Calculated properties

formula; symmetry; theory; result; lab value
Cu2TaIr3S8; No. 121; HSE06; "modulus of elasticity in tension 133 GPa; shear modulus μ 50 GPa; K 121 GPa"; -
Ti4O5; I4/m; r2SCAN+U; "maximum atomic magnetic moment μ_max 0.88 μB; saturation magnetization 0.00 T; energy of the lowest non-ferromagnetic order relative to the ferromagnetic state -221 meV per magnetic atom"; -
Ga2NbO5; Pc; r²SCAN; "mass density 5.50 g/cm³; energy above the lowest-energy combination of other phases 27 meV/atom; crystal binding energy relative to isolated atoms 5.63 eV atom⁻¹"; -
Sr2SiS4; No. 4; r2SCANh; calculated band gap 4.1 eV; Sr2SiS4 (monoclinic P21/m): band gap = 4.35 eV (powder, diffuse reflectance)